Simulation summary

Experimentally, unstrained AgAlO2 (Pna21) has a band gap of 2.8 eV (powder). When AgAlO2 (space group Pna21) (-2.4% biaxial strain in the (001) plane) is calculated with HISS+SOC, the theoretical bandgap is 3.27 eV.
We ran optPBE-vdW on GaTeCl (space group #11) and found that its minimum optical phonon frequency ω_min at the Γ point (imaginary modes negative) is 46.16 cm^-1.
We ran LDA on MgBaAs2 (space group #187) and found that its cell volume per atom is 26.7 Å3/atom.
When AlIn3P2As2 (space group #160) is calculated with HSE06, the theoretical direct band gap is 1.260 eV.